With HSE, we obtain for BaSrAg (space group I4mm, no. 107) (remark: without LO-TO splitting) a highest zone-center phonon frequency of 98 cm⁻¹. With HSE, we obtain for Ag2SbAlSe4 (space group I-4, no. 82) (remark: without LO-TO splitting) a highest zone-center phonon frequency of 331 cm⁻¹. Calculations on PdSeO4 (space group C2/c, no. 15) with GGA-PBEsol (remark: without LO-TO splitting) yield a highest zone-center phonon frequency of 803 cm⁻¹. With HSE, we obtain for Pd7In (space group I4/mmm) (+3% uniaxial strain along [100], other dimensions held) (remark: without LO-TO splitting) a highest zone-center phonon frequency of 194 cm⁻¹. Calculations on NbNO (space group I4_1md, no. 109) with r²SCAN (remark: without LO-TO splitting) yield a highest zone-center phonon frequency of 781 cm⁻¹. With HSE, we obtain for Rb2LiIrI6 (space group P-3m1, no. 164) (under an applied pressure of 1 GPa) (remark: without LO-TO splitting) a highest zone-center phonon frequency of 254 cm⁻¹. With EAM (force field), we obtain for Ta10AgAu (space group C2/m, no. 12) (remark: doubtful: it relaxed to a cell whose proportions differ from the given one's by over 8%; without LO-TO splitting) a highest zone-center phonon frequency of 180 cm⁻¹. Calculations on Cs2MoF5 (space group P4/mmm, no. 123) (-1.5% (001) biaxial strain) with PET-OMat-S (machine-learned potential) (remark: not the ground state; without LO-TO splitting) yield a highest zone-center phonon frequency of 490 cm⁻¹. Calculations on Ga2S3 (space group R-3c) with GGA-PBEsol (remark: without LO-TO splitting) yield a highest zone-center phonon frequency of 363 cm⁻¹. Experiment gives Ga2S3 (Cc) a highest zone-centre phonon of 411 cm⁻¹ (powder, infrared spectroscopy). With r²SCAN, we obtain for wurtzite AlAs (remark: without LO-TO splitting) a highest zone-center phonon frequency of 365 cm⁻¹. Experiment gives AlAs (zinc blende, F-43m) a highest zone-centre phonon of 363 cm⁻¹ (Raman). Calculations on ordered AlP0.6Sb0.4 (space group R3m, no. 160) (-4.5% (10-10) biaxial strain) with GGA-PBEsol (remark: without LO-TO splitting) yield a highest zone-center phonon frequency of 464 cm⁻¹. Calculations on ZrCu2Ga (space group Fm-3m, no. 225) (-2.25% strain applied along the [111] axis) with HSE (remark: without LO-TO splitting) yield a highest zone-center phonon frequency of 224 cm⁻¹. Calculations on SrPb5S6 (space group C2/m, no. 12) (under an applied pressure of 1.5 GPa) with r²SCAN (remark: without LO-TO splitting) yield a highest zone-center phonon frequency of 245 cm⁻¹. With CHGNet 0.3.0 (machine-learned potential), we obtain for YGe3 (space group Cmcm, no. 63) (remark: without LO-TO splitting) a highest zone-center phonon frequency of 189 cm⁻¹. With r²SCAN, we obtain for VAu2 (space group I4/mmm, no. 139) (remark: not the ground state; without LO-TO splitting) a highest zone-center phonon frequency of 206 cm⁻¹. Calculations on YCuS2 (space group P2/m, no. 10) with r²SCAN (remark: without LO-TO splitting) yield a highest zone-center phonon frequency of 334 cm⁻¹. Calculations on wurtzite BP (space group P63mc) (+1.6% uniaxial strain along [11-20], other dimensions held) with PET-OMat-S (machine-learned potential) (remark: without LO-TO splitting) yield a highest zone-center phonon frequency of 789 cm⁻¹. Experimentally, unstrained BP (zinc blende, F-43m) has a highest zone-centre phonon of 794 cm⁻¹ (300 K, Raman scattering). Calculations on SrIn5 (space group P6/mmm, no. 191) with GGA-PBEsol (remark: without LO-TO splitting) yield a highest zone-center phonon frequency of 132 cm⁻¹. Calculations on GeAs2Te4 (space group R-3m, no. 166) (-2.4% strain applied along the [1-100] axis) with LDA (remark: without LO-TO splitting) yield a highest zone-center phonon frequency of 203 cm⁻¹. With GGA-PBEsol, we obtain for Lu3InS6 (space group R3, no. 146) (remark: without LO-TO splitting) a highest zone-center phonon frequency of 332 cm⁻¹. With PET-OMAD-S+D3(BJ) (machine-learned potential), we obtain for Cu2CdSnSe3Te (space group Cm, no. 8) (-0.5% (010) biaxial strain) (remark: without LO-TO splitting) a highest zone-center phonon frequency of 231 cm⁻¹. Calculations on ordered CdS0.2Te0.8 (space group R3m, no. 160) (-0.8% strain applied along the [1-100] axis) with CHGNet 0.3.0 (machine-learned potential) (remark: without LO-TO splitting) yield a highest zone-center phonon frequency of 190 cm⁻¹. Calculations on Pt2CuB (space group P-3m1, no. 164) with r²SCAN (remark: without LO-TO splitting) yield a highest zone-center phonon frequency of 487 cm⁻¹. With HSE, we obtain for HfTi2N2 (space group Immm, no. 71) (under an applied pressure of 5 GPa) (remark: without LO-TO splitting) a highest zone-center phonon frequency of 652 cm⁻¹.